Formula  Symmetry  Case  Theory  Cell volume per atom [Å³ per atom]  measured
MoCoNiS4  C2, #5  -  r²SCAN+rVV10  15.6  -
InRhCoTi  F-43m, #216  -  r2SCAN meta-GGA  14.9  -
TaTiAlN4  P4_122, #91  -  r2SCAN meta-GGA  10.9  -
Au5Fe2As3  P1, #1  -  r²SCAN+rVV10  16.9  -
IrScSbTe5  P2_1/m, #11  -  r²SCAN+rVV10  28.4  -
Cu2O  Pn-3m, #224  -  r2SCAN meta-GGA  12.8  volume 12.96 Å³/atom (diffraction)
ZrCaO  P3m1, #156  -  r2SCAN meta-GGA  17.1  -
Be3Zn3P4  Pm  -  r2SCAN meta-GGA  16.0  -
Cr2GaGe  P4/mmm  -  r2SCAN meta-GGA  15.3  -
Mn3SiSe5  C222, #21  -  r²SCAN+rVV10  24.4  -
Al12ScNi7Be2Na2O36  P1, #1  -  r2SCAN meta-GGA  9.1  -
Sr2Zn2S4O12  P-1, #2  nonmagnetic calculation  r2SCAN meta-GGA  13.8  -